Calculated properties

Ti5Al2C3 (titanium aluminum carbide) in No. 166, +0.5% uniaxial strain along [0001] by PBE -> density of states within about 0.2 eV of the Fermi level 0.321 states/eV per atom, energy relative to the unstrained cell 0.284 meV/atom, uniaxial stress, positive in tension 1.306 GPa
Ta5Al2C3 (tantalum aluminum carbide) in No. 166 by AM05 -> density of states within about 0.2 eV of the Fermi level 0.198 states/eV per atom
CeRuPO in No. 129, at 20 GPa by PBEsol (remark: doubtful: the average over energy may be far from the value at the Fermi level itself, and can even change the other way) -> density of states within about 0.2 eV of the Fermi level 0.904 states/eV per atom, spin polarisation near the Fermi level 18.37 %
CsSn2PCl6 in No. 123 by PBE -> density of states within about 0.2 eV of the Fermi level 1.567 states/eV per atom
rock-salt LaSe by PBEsol -> density of states within about 0.2 eV of the Fermi level 0.586 states/eV per atom, mean Fermi velocity 6.991 10⁵ m/s, shear modulus (Hill average) 35.05 GPa, Young's modulus (Hill average) 91.47 GPa, elastic constant C11 197.3 GPa, elastic constant C12 18.44 GPa
RhCo3 intermetallic in No. 65, +0.8% biaxial strain in the (010) plane by PBEsol -> density of states within about 0.2 eV of the Fermi level 1.325 states/eV per atom, spin polarisation near the Fermi level -57.62 %, largest spin moment on one atom 1.905 μB
CuBiS3 (copper bismuth sulfide) in No. 161, at 6 GPa by rev-vdW-DF2 (remark: doubtful) -> density of states within about 0.2 eV of the Fermi level 0.491 states/eV per atom
RbCu4S3 (rubidium copper sulfide) in No. 123, +3.6% shear strain between [110] and [001] by TPSS -> density of states within about 0.2 eV of the Fermi level 0.519 states/eV per atom
ZrCuSi2 (zirconium copper silicide) in No. 129, -3% biaxial strain in the (001) plane, other dimensions held by revPBE -> density of states within about 0.2 eV of the Fermi level 0.391 states/eV per atom
ZrTi2N3 (zirconium titanium nitride) in No. 139, -4.5% uniaxial strain along [100] by PBEsol -> density of states within about 0.2 eV of the Fermi level 0.369 states/eV per atom, energy relative to the unstrained cell 29.84 meV/atom, uniaxial stress, positive in tension -20.66 GPa
BaIn4Sn3 intermetallic in No. 123 by LDA -> density of states within about 0.2 eV of the Fermi level 0.478 states/eV per atom
La2In intermetallic in No. 194, +3% biaxial strain in the (0001) plane by rSCAN -> density of states within about 0.2 eV of the Fermi level 1.428 states/eV per atom
HfRhGe (hafnium rhodium germanide) in No. 189, -1% biaxial strain in the (0001) plane by r2SCAN -> density of states within about 0.2 eV of the Fermi level 0.532 states/eV per atom, energy relative to the unstrained cell 2.485 meV/atom, mean in-plane stress, positive in tension -2.666 GPa
CsCl-type CaTl in No. 221 by revPBE -> density of states within about 0.2 eV of the Fermi level 0.529 states/eV per atom, mean Fermi velocity 9.116 10⁵ m/s, Drude plasma energy (mean over directions) 6.331 eV, resistivity times mean free path, ρλ (mean over directions) 11.87 10⁻¹⁶ Ω m²
Pt2IrAg intermetallic in No. 12 by LDA -> density of states within about 0.2 eV of the Fermi level 1.357 states/eV per atom, mean Fermi velocity 2.754 10⁵ m/s
B2 FeAl, +0.8% biaxial strain in the (001) plane by PBEsol -> density of states within about 0.2 eV of the Fermi level 1.117 states/eV per atom, mean Fermi velocity 3.052 10⁵ m/s, spin polarisation near the Fermi level -75.10 %, largest spin moment on one atom 0.759 μB [observed: unstrained FeAl (Pm-3m): ordered moment = 0 μB (for Fe)]